| Compound | Space group | Case | Method | Result | experimental value |
|---|---|---|---|---|---|
| InGa2PSb2 | Imm2 | +2.4% uniaxial strain along [100] | r2SCAN | strain-induced change in total energy 3.987 meV atom⁻¹; uniaxial stress σ (positive in tension) 1.918 GPa | - |
| lisitsynite (KBSi₂O₆) | - | - | HSE03 | calculated direct gap Eg,dir 7.119 eV | - |
| ε-Ag₃Sn | - | -0.8% biaxial strain in the (001) plane | PBEsol | mean atomic volume 18 Å^3/atom | unstrained Ag3Sn (Pmmn): volume = 18.49 Å³/atom (diffraction) |
| TiMoN2 | Cc | - | r2SCAN | E_f -1.1 eV/atom | - |